Calculated properties

Within v2-sregTM, the (0001) surface of Fe4Co3 (R-3m) (5.7 Å film) is found to have a density of states within about 0.2 eV of the Fermi energy of 0.439 states/eV per atom and a largest atomic spin magnetic moment of 3.088 μ_B.

The (100) surface of PbClI (P4/nmm) (9.5 Å film) was studied in mBEEF, where its conduction band minimum below the vacuum level equals 3.99 eV.

Within r2SCAN+rVV10, Hf2Co2In (100) (P4/mbm) (10.6 Å film) is found to have a work function φ of 3.74 eV.

Within r2SCAN meta-GGA, Co2ZnGe (P4/mmm) is found to have a unit-cell parameter a of 2.845 Å and a cell length c of 5.673 Å.

TaVGa (Imma) was studied in r2SCAN meta-GGA, where its density of states within about 0.4 eV of the Fermi energy equals 0.696 states/eV per atom, its G_VRH equals 112.3 GPa, its VRH Young's modulus equals 282.3 GPa, its Poisson's ratio (Voigt–Reuss–Hill average) equals 0.257, its longitudinal wave speed c_L in a polycrystal equals 5.569 km s⁻¹ and its transverse acoustic velocity v_T in polycrystalline form equals 3.186 km s⁻¹.

Within r2SCAN meta-GGA, La2GaTe (Cmcm) is found to have a density of states within about 0.4 eV of the Fermi energy of 0.707 states/eV per atom.

Neutral V_Ge (site 4 of 6) in SnGe3 (R3m) (32-atom cell) was studied in HSE06 hybrid DFT, where its density of states within about 0.4 eV of the Fermi energy equals 0.133 states/eV per atom.

Within HSE06 hybrid DFT, Pb_Mg in CaIrO3-type MgGeO3 (1 in 6) is found to have a calculated widest band gap in the vicinity of the Fermi level of 2.580 eV and a calculated ε(lowest unoccupied) − ε(highest occupied) of 2.580 eV. In the lab, undoped MgGeO3 (Pbca) shows an optical gap of 5.68 eV (polycrystal, 295 K, diffuse reflectance).

Within TASK, Sb_Se in Cd3S2Se (Fdd2) (1 in 4) (remark: doubtful: the moment doesn't fit the electron count, so bands are partly filled on this k-mesh) is found to have a total spin magnetic moment of the cell of 0.778 μ_B and a largest atomic spin magnetic moment of 0.214 μ_B.

Within r2SCAN meta-GGA, the (100) surface of KNa2VO4 (I-42m) (5.7 Å film) is found to have a surface energy σ of 0.51 J/m^2.

Hf substituting for Zr (8-fold site) in Zr5Ir3 (P63/mcm) (1 in 20) was studied in HSE06 hybrid DFT, where its density of states within about 0.4 eV of the Fermi energy equals 0.694 states/eV per atom.

Cu_Au in Ca2AuAg (Fm-3m) (1 in 8) was studied in DFT (PBEsol), where its density of states within about 0.4 eV of the Fermi energy equals 0.619 states/eV per atom.